First-principles data

crystal & symmetry & system & theory & remark & result & measured \\
\hline
BN & Fmm2, no. 42 & - & DFT-LDA & doubtful: it includes the strain energy of another functional's geometry & total energy per atom referenced to the zinc-blende (B3) structure 66.15 meV per atom & - \\
InCuAu & F-43m, no. 216 & - & PET-MAD-S 1.6 (machine-learned potential) & - & heat of formation 0.01 eV/atom & - \\
Mg2GeO4 & Fd-3m & +1.5% biaxial strain in the (001) plane & DFT (PBEsol) & - & softest optical mode frequency at q = 0 (negative if unstable) 189.7 1/cm; average κ_L at 300 K 26.51 W m⁻¹ K⁻¹; lattice thermal conductivity perpendicular to the c axis at 300 K 25.93 W m⁻¹ K⁻¹; c-axis lattice thermal conductivity at 300 K 27.67 W m⁻¹ K⁻¹; direction-averaged lattice contribution to the thermal conductivity at 300 K with every element isotopically pure 27.45 W m⁻¹ K⁻¹ & - \\
beta-ZrNCl & - & pressure: 6 GPa & DFT-LDA & - & calculated VBM–CBM gap 1.63 eV & ZrNCl (R-3m) at ambient pressure: band gap = 3.0 eV \\
AlB2-type ScB2 & - & pressure: 20 GPa & DFT (PBEsol) & without LO-TO splitting & highest optical phonon frequency at Γ 869 1/cm & - \\
CuRuTa2 & P4mm, no. 99 & - & r2SCAN meta-GGA & - & heat of formation -0.15 eV/atom & - \\
AlGa2As2Sb & I-4m2, no. 119 & - & optB88-vdW & - & heat of formation -0.35 eV/atom & - \\
AuSrSb & P63/mmc, no. 194 & - & DFT-LDA & - & calculated VBM–CBM gap 0.00 eV & - \\